DFT results

zincblende BeO | r²SCAN | volume: 6.9 Å³ per atom; vs lab value: BeO (P63mc): volume = 6.90 Å³/atom (diffraction)
monoclinic Sr2Th3Hf5N10 (C2/m) | r²SCAN | volume: 14.1 Å³ per atom
K11La9H2O18 (C2/m) | r²SCAN | volume: 18.8 Å³ per atom
monoclinic KNaAc2N4H4 (Cm) | r²SCAN | volume: 14.7 Å³ per atom